At the PBE level, Mn5O8 in C2/m (remark: doubtful: so small a gap may close between the k-points) shows a calculated E_gap of 0.08 eV. At the r²SCAN level, Ca2H3PO6 in P-62m, hexagonal (+3.6% [0001] uniaxial strain) shows a mean transverse normal strain of -0.616 %. At the WC level, CsCl-type nickel monoaluminide (at 3 gigapascals) shows a density of states N(E) averaged over approximately E_F ± 0.2 eV of 0.408 states/eV per atom and an average electron speed at the Fermi level of 7.053 10⁵ m/s. As measured, unstrained NbMnSi (P-62m) has a volume of 14.07 Å³/atom (diffraction). According to PET-OMat-S (machine-learned potential), NbMnSi in P-62m, hexagonal (under biaxial strain of -1.5% in the (0001) plane) has a volume per atom of 13.9 Å^3/atom. At the optB88-vdW level, ScAl2BN4 in Cm, monoclinic (remark: doubtful: it includes the strain energy of another functional's geometry) shows an E_f of -1.38 eV/atom. In experiments on SbSI (Pnma), the smallest direct gap is 1.88 eV (paraelectric, along c, 298 K, E parallel to c, absorption edge). At the HSE06@PBE level, SbSI in Pnma shows a calculated minimum vertical band gap of 2.324 eV. At the SCAN level, ordered BiIn0.5Ga0.5O3 in P-6m2, hexagonal shows a hole effective mass (harmonic mean over directions) of 1.332 m_e. At the GFN1-xTB (tight binding) level, In3PAs2 in P3m1, trigonal shows a shear modulus (VRH average) of 16.56 GPa, a Hill Young's modulus E_H of 45.33 GPa, a C11 of 83.14 GPa, a C12 of 46.41 GPa, a C13 of 41.90 GPa and a C33 of 90.67 GPa. As measured, unstrained HfO2 (phase not stated) has a band gap of 5.6 eV. According to GW (G₀W₀@LDA), hafnium(IV) oxide in P42/nmc, tetragonal ((110) biaxial strain, ε_∥ = +3%, ε_⊥ = 0) has a calculated E_gap of 6.43 eV. At the PET-OMAD-S+D3(BJ) (machine-learned potential) level, YScAl2N4 in R-3m shows a C44 of 131.9 GPa, a VRH Poisson's ratio of 0.231, a longitudinal acoustic velocity (polycrystalline average) of 9.054 km s⁻¹, a transverse elastic wave velocity in the polycrystal of 5.355 km s⁻¹ and a θ_D from elastic constants of 813.7 K. According to PBE+D3(BJ), Mo3ReS5Se3 in P3m1 (-0.8% biaxial strain in the (0001) plane) has a strain perpendicular to the (0001) plane of 0.291 %. At the HSE06@PBE level, Mg4STe3 in P-4m2 (+0.75% biaxial strain in the (001) plane) shows a calculated E_gap of 2.88 eV. According to GLLB-SC, Zn3SSeTe in P3m1, trigonal (under biaxial strain of -1.5% in the (0001) plane) has a hole effective mass (harmonic mean over directions) of 0.265 m_e. At the PBEsol level, a nanosheet of GeBiSbSe4 shows a lowest zone-centre optic mode frequency (negative when imaginary) of 33.89 cm^-1. When LaTiO3 (phase not stated) is measured, the saturation moment per atom is 0.0014 μB (4.2 K, weak ferromagnet). According to HSEsol, lanthanum titanium trioxide in P3m1, trigonal has a magnetic moment of 0.20 Bohr magnetons per atom. According to PET-MAD-S 1.6 (machine-learned potential), CdAl in Fd-3m has a volume per atom of 19.5 Å^3/atom. According to LDA, ordered W0.75Mo0.25Si2 in C2/m, monoclinic (under biaxial strain of +3% in the (001) plane) has a density of states N(E) averaged over approximately E_F ± 0.4 eV of 0.141 states/eV per atom. At the PBE+D3(BJ) level, strontium hydride chloride in P4/nmm, tetragonal shows a calculated E_gap of 4.00 eV. According to r²SCAN, AuAg9In2 in Cmmm, orthorhombic (-1.6% [100] uniaxial strain) has a density of states N(E) averaged over approximately E_F ± 0.4 eV of 0.273 states/eV per atom and a uniaxial stress (+ tensile, − compressive) of -2.148 GPa. According to MACE-MPA-0 (machine-learned potential), TaVNb2O10 in P1, triclinic has a volume per atom of 14.1 Å^3/atom. According to PBE, Fe4Co3Pd in Cmmm, orthorhombic has an a-axis lattice constant of 5.866 angstrom, a b-axis length of 11.54 angstrom, a c lattice constant of 2.889 angstrom, a crystal density of 8.601 g/cm³ and a mean nearest-neighbour distance of 2.482 angstrom. At the SevenNet-0 (machine-learned potential) level, Hf2Zr4CP5 in P3m1, trigonal shows a B_0 of 140 GPa. According to PBE, Zr5NiSb3 in P63/mcm has an E_f of -0.72 eV/atom. According to SCAN, LuAuGe in P63mc, hexagonal (remark: doubtful) has a density of states N(E) averaged over approximately E_F ± 0.2 eV of 0.114 states/eV per atom. At the EAM (force field) level, Au2Pb in Fd-3m (+1.6% biaxial strain in the (001) plane, other dimensions held) shows a lowest zone-centre optic mode frequency (negative when imaginary) of 41.36 cm^-1. According to r²SCAN+D3(BJ)-ATM, Hf3SnSe8 in P-3m1, trigonal has a volume per atom of 25.9 Å^3/atom. According to MACE-MPA-0 (machine-learned potential), LaGe2TaO6 in C2/m has a volume per atom of 15.1 Å^3/atom. According to MACE-MPA-0 (machine-learned potential), NiCuAl2 in P4/mmm, tetragonal (under biaxial strain of +2% in the (001) plane) (remark: without LO-TO splitting) has a highest optical phonon frequency at Γ of 340 cm^-1. Measurements on unstrained AlN (P63mc) find an electronic permittivity of 4.6. Measurements on unstrained AlN (wurtzite, P63mc) find a refractive index of 2.15 (300 K, infrared). According to PBEsol, wurtzite aluminium nitride (under biaxial strain of -0.75% in the (0001) plane) has a lowest zone-centre optic mode frequency (negative when imaginary) of 231.8 cm^-1, an average ε_∞ of 4.556, a n_∞ (orientational average) of 2.135 and a Δn (n_e − n_o) of 0.058. At the PBE+D3(BJ) level, K2AuF5 in Cmcm, orthorhombic shows an E_f of -1.94 eV/atom. At the GFN1-xTB (tight binding) level, Si3C in P-4m2, tetragonal (under biaxial strain of +1.2% in the (001) plane) (remark: without LO-TO splitting) shows a highest optical phonon frequency at Γ of 517 cm^-1. At the PBE level, calcium carbodiimide in R-3m, rhombohedral (uniaxial strain ∥ [11-20]: +2.4%, transverse dimensions constant) shows an electron band mass of 0.62 m_e.